Computed values

chalcopyrite ZnSiP2 in I-42d, +1.6% uniaxial strain along [100]; HSE06; calculated minimum direct band gap: 1.963 eV; total energy per atom referenced to zero strain: 1.597 meV per atom; σ_uniaxial (tensile > 0): 1.746 GPa; vs observed: unstrained ZnSiP2 (I-42d): smallest direct gap 3.03 eV (80 K, thermoreflection)
AlTlSb2 in I-42d; HSE06; calculated minimum direct band gap: 0.351 eV; hole eff. mass (directional harmonic avg.): 0.071 m_0; isotropic shear modulus μ (Hill approximation): 25.73 GPa; modulus of elasticity (Hill average): 64.97 GPa; elastic stiffness constant C11: 68.77 GPa; elastic stiffness constant C12: 33.46 GPa
MgHgSe2 in P3m1; HSE06; calculated minimum direct band gap: 0.976 eV
ZrPtGe in F-43m, at 3 GPa; DD-r²SCANH; calculated minimum direct band gap: 2.457 eV
ZnScTlSSe3 in P1; r²SCANh; calculated minimum direct band gap: 2.242 eV
ZnHg5Se2Te4 in Cm, at 2 GPa; HISS; calculated minimum direct band gap: 0.365 eV
Cs2SrGe2Se2S2 in C2/m, same cell size and shape as Cs2SrSn2Se2S2; HSE06; calculated minimum direct band gap: 1.623 eV
Na2YLiI5Br in P1; revM06; calculated minimum direct band gap: 6.296 eV
N (elemental nitrogen) in C2/c, uniaxial strain ε = -1% along [001]; vdW-DF-cx; calculated minimum direct band gap: 7.387 eV; vs observed: N2 (Pa-3): optical gap 8.5 eV (film, 6 K, VUV absorption)
Cd3ZnS2Se2 in R3m; r²SCAN+D3(BJ)-ATM; calculated minimum direct band gap: 1.274 eV
BaBO3 in P1; evGW0@r²SCAN; calculated minimum direct band gap: 6.622 eV
SnBi4S7 in P-3m1, uniaxial strain ε = +1.2% along [11-20]; LDA; calculated minimum direct band gap: 0.525 eV